Computed values

monoclinic niobium titanium silicide (NbTi3Si4) (#6)
functional: PET-MAD-S 1.6 (machine-learned potential)
lowest q = 0 optical phonon frequency ν_opt (minus sign if imaginary): 159.8 cm-1

gamma-CuTi (#129)
functional: PET-OMat-S (machine-learned potential)
cell volume per atom: 14.3 Å³/atom
experiment: volume = 14.22 Å³/atom (diffraction)

orthorhombic intermetallic TiMo (#65)
functional: AM05
N(E) within ~0.2 eV of E_F: 1.163 states/eV per atom
mean Fermi speed: 4.567 10⁵ m/s

1T-Se2Ti, -1% isotropic strain within the (0001) plane
functional: vdW-DF-cx
lowest q = 0 optical phonon frequency ν_opt (minus sign if imaginary): 140.5 cm-1

cubic intermetallic Mn3Pt (#221)
functional: DFT-PBE
remark: not the ground state; doubtful
magnetic moment per atom: 0.57 Bohr magnetons per atom

trigonal potassium aluminum molybdenum oxide (KAlMo2O8) (#164), P = 4.5 GPa
functional: optB88-vdW
cell volume per atom: 14.5 Å³/atom

tetragonal ruthenium cobalt silicide (RuCoSi4) (#123)
functional: DFT-PBE
E_form: -0.36 eV/atom

tetragonal intermetallic YCoGa5 (#123)
functional: PET-MAD-S 1.6 (machine-learned potential)
cell volume per atom: 16.9 Å³/atom

Ba3W2O8 (R-3m), on the lattice of Ba3Cr2O8
functional: DFT-PBE
remark: doubtful
N(E) within ~0.4 eV of E_F: 0.581 states/eV per atom

W2CrOsO12 (Imm2)
functional: DFT-PBEsol
N(E) within ~0.4 eV of E_F: 0.281 states/eV per atom

Ta3NbC4 (Pmm2), +1.5% uniaxial strain along [001], other dimensions held
functional: DFT-PBEsol
N(E) within ~0.2 eV of E_F: 0.869 states/eV per atom

rhombohedral ordered In0.25Ga0.25Al0.5P (#160), -0.75% [0001] uniaxial strain
functional: GFN1-xTB (tight binding)
strain energy per atom: 0.450 meV per atom
longitudinal stress in uniaxial tension (+) or compression (−): -0.854 GPa

monoclinic ordered Hf0.25Zr0.75O2 (#6)
functional: DFT-PBE
cell volume per atom: 12.1 Å³/atom

trigonal SeSiZn3 (#156)
functional: DFT-PBEsol
E_form: 0.04 eV/atom

orthorhombic intermetallic MnCu2 (#62), uniaxial [100] strain of +4.5%, laterally clamped
functional: DFT-PBE
magnetic moment per atom: 0.00 Bohr magnetons per atom

trigonal indium aluminum nitride (InAl2N3) (#156), -3% isotropic strain within the (0001) plane
functional: GLLB-SC
calculated band gap: 2.08 eV

rhombohedral AsCdPTi (#160), -1% isotropic strain within the (0001) plane
functional: PET-MAD-S 1.6 (machine-learned potential)
remark: without LO-TO splitting
top zone-centre optical mode: 425 cm-1

zinc-blende BN
functional: PET-OMat-S (machine-learned potential)
cell volume per atom: 5.9 Å³/atom
experiment: volume = 5.91 Å³/atom (diffraction)

trigonal calcium magnesium antimonide (CaMg2Sb2) (#164), +1.2% [1-100] uniaxial strain
functional: PBE+D3
remark: doubtful: the cell isn't fully relaxed
electron effective mass m*: 0.27 m_0

ScLuAl2S6 (P21/c)
functional: DFT-r2SCAN
mass per unit volume: 3.858 g cm⁻³
⟨d_NN⟩: 2.358 Å
a: 9.511 Å
b-axis lattice constant: 6.480 Å
length of lattice vector c: 6.627 Å
interaxial angle β in the conventional cell: 100.7 deg

CaPbTi2O6 (I4mm)
functional: PBE0
calculated band gap: 4.13 eV

NaCl-type ClCs
functional: DFT-PBEsol
remark: without LO-TO splitting
top zone-centre optical mode: 98 cm-1
experiment: ClCs (Pm-3m): highest zone-centre phonon = 101 cm⁻¹ (film, far-infrared transmission)

tetragonal barium vanadium tantalum oxide (Ba2VTaO6) (#123)
functional: DFT-r2SCAN
magnetic moment per atom: 0.19 Bohr magnetons per atom

monoclinic intermetallic Fe3Pt2Ni5 (#12)
functional: EAM (force field)
lowest q = 0 optical phonon frequency ν_opt (minus sign if imaginary): 56.82 cm-1